First-principles data

We ran mBEEF on CsInCdBr₆ (P312, No. 149) and found that its formation energy is -1.31 eV per atom.

We ran r2SCAN+D3(BJ)+SOC on ordered Zn₀.₅Cd₀.₅S₀.₅Se₀.₅ (Pmc2₁, No. 26) and found that its formation energy is -0.85 eV per atom.

When LaNi₂P₂ (I4/mmm, No. 139) (at 6 GPa) is calculated with HSE06, the average DOS within approximately ±0.2 eV of the Fermi level is 0.265 states/eV per atom.

When NbSiSb (P4/nmm) is calculated with r2SCAN, the a-axis length is 3.654 Å, the length of lattice vector c is 8.217 Å, the ρ_calc is 7.347 g/cc and the average nearest-neighbor distance is 2.703 Å.

We ran MVS on BaSrHf₃S₈ (Cm, No. 8) (remark: doubtful) and found that its average electron effective mass is 0.72 mₑ.

When orthorhombic tridymite (silica) (C222₁, No. 20) (at 1.5 GPa) is calculated with HSE06+BSE, the binding energy Eb of the lowest-energy direct exciton is 1.360 eV and the refractive index at 589 nm including excitonic effects is 1.584. In the lab, SiO2 (quartz, P3121) at ambient pressure shows a refractive index of 1.54 (at 633 nm). In the lab, SiO2 (α-quartz, P3121) at ambient pressure shows an exciton binding energy of 0.6 eV (single crystal, approximate, absorption edge minus first exciton peak).

We ran r2SCAN on RbKSc2S4 (P-6m2) and found that its a-axis length is 3.834 Å, its length of lattice vector c is 14.86 Å, its ρ_calc is 3.008 g/cc and its average nearest-neighbor distance is 2.765 Å.

When Al₂O₃ (alumina) (P6₃/mmc, No. 194) (at 8 GPa) is calculated with LDA, the volume is 8.6 Å³/atom. Experimentally, Al2O3 (R-3c) at ambient pressure has a volume of 8.47 Å³/atom (300 K, diffraction).

We ran HSE06 on ordered Cd₀.₇₅Hg₀.₂₅Pt (I4/mmm, No. 139) (remark: without LO-TO splitting) and found that its maximum zone-center phonon frequency (no LO-TO splitting) is 170 cm^-1.

When ScAgGa (P-6m2) (+0.75% uniaxial strain along [1-100]) is calculated with PET-MAD-S 1.6 (machine-learned potential), the lowest zone-center optical phonon frequency (negative if imaginary) is 75.54 cm^-1.

When ordered Si₀.₅Ge₀.₁₂₅Sn₀.₃₇₅ (P2, No. 3) is calculated with PET-MAD-S 1.6 (machine-learned potential), the θD from elastic constants is 316.8 K.

When β-yttrium trialuminide (R-3m, No. 166) is calculated with r2SCAN, the ρ_calc is 3.633 g/cc, the average nearest-neighbor distance is 2.821 Å, the a-axis length is 6.205 Å, the length of lattice vector c is 20.95 Å and the closest interatomic contact involving aluminum is 2.695 Å. When YAl3 (R-3m) is measured, a = 6.204, c = 21.184 Å (BaPb3 type, single crystal, X-ray diffraction). When YAl3 (phase not stated) is measured, the density is 3.613 g/cm³ (X-ray density).

When BaInAs (P3m1) is calculated with PBEsol (remark: without LO-TO splitting), the maximum zone-center phonon frequency (no LO-TO splitting) is 155 cm^-1.

When Rb₂ScCl₅ (P4/mmm, No. 123) (at the lattice parameters of Cs₂ScCl₅) is calculated with HSE06, the calculated smallest direct gap is 5.075 eV.

When ordered Sn₀.₁₂₅Ge₀.₂₅Si₀.₆₂₅ (P-42m, No. 111) is calculated with GFN1-xTB (tight binding), the calculated band gap is 0.00 eV.

When BaPdAgCd (R3m, No. 160) is calculated with PBEsol, the θD from elastic constants is 184.4 K.

We ran rev-vdW-DF2 on HfMoGe4 (C2/m) (remark: doubtful: it includes the strain energy of another functional's geometry) and found that its formation energy is -0.20 eV per atom.

We ran LDA on Ti2VSi2Ge (Cmmm) and found that its average DOS within approximately ±0.2 eV of the Fermi level is 0.646 states/eV per atom.

We ran r2SCAN on wurtz-stannite copper zinc silicon sulfide ((001) in-plane biaxial strain of +1.5%, no out-of-plane cell relaxation) and found that its calculated band gap is 1.63 eV. Measurements on unstrained Cu2ZnSiS4 (wurtz-stannite, Pmn21) find a band gap of 2.97 eV (300 K, indirect).

When BaReN₃ (Cmcm, No. 63) (at the lattice parameters of BaMnN₃) is calculated with SevenNet-l3i5 (machine-learned potential), the lowest zone-center optical phonon frequency (negative if imaginary) is 59.70 cm^-1.

When In2GaSb3 (I-4m2) is calculated with PBEsol, the volume is 32.5 Å³/atom.

We ran PBEsol on NaAgO (Cmme) and found that its formation energy is -0.77 eV per atom.

When Ca₆TiS₈ (Fm-3m, No. 225) is calculated with HSE06, the calculated band gap is 2.53 eV.

When Lu₃C₂ (P-3m1, No. 164) is calculated with HSE06, the average DOS within approximately ±0.2 eV of the Fermi level is 0.241 states/eV per atom, the Hill shear modulus is 32.35 GPa, the aggregate Young's modulus Y (VRH) is 82.60 GPa, the stiffness matrix element C11 is 195.2 GPa, the stiffness matrix element C12 is 47.11 GPa and the stiffness matrix element C13 is 13.59 GPa.

We ran AM05 on Zn₂Sn₂AsBiSb₂ (C2, No. 5) and found that its calculated band gap is 0.00 eV.

When ordered Mg₀.₅Cd₀.₅Te₀.₅S₀.₅ (Pm, No. 6) is calculated with PET-MAD-S 1.6 (machine-learned potential), the enthalpy of mixing ΔH_mix from the Pm end members MgCdTe₂ and MgCdS₂ is 15.49 meV/atom.

We ran HSE06 on CdHe₂TiF₆ (Fm-3m, No. 225) (remark: without LO-TO splitting) and found that its maximum zone-center phonon frequency (no LO-TO splitting) is 664 cm^-1.

When CaO₂ (calcium peroxide) (C2/c, No. 15) ((001) in-plane biaxial strain of -1.5%) is calculated with r2SCAN, the lowest zone-center optical phonon frequency (negative if imaginary) is 175.1 cm^-1, the Tr(κL)/3 at 300 K is 16.45 W/m-K and the direction-averaged lattice contribution to the thermal conductivity at 300 K with every element isotopically pure is 16.72 W/m-K.

We ran HSE06 on NaPt₂S₃ (R-3m, No. 166) and found that its calculated band gap is 2.03 eV.

We ran r2SCAN on Cu₃VS₂Te₂ (Cmm2, No. 35) and found that its hole effective mass mh* harmonically averaged over directions is 0.450 mₑ.

When ordered In₀.₆Al₀.₄As₀.₂Sb₀.₈ (R3m, No. 160) ((0001) in-plane biaxial strain of -1.5%) is calculated with SevenNet-l3i5 (machine-learned potential), the strain energy Es is 3.467 meV/atom and the half-trace of the in-plane stress tensor (compression negative) is -1.147 GPa.

We ran LAK on CdCoNiPb (F-43m, No. 216) and found that its total magnetic moment per atom is 0.45 μ_B/atom.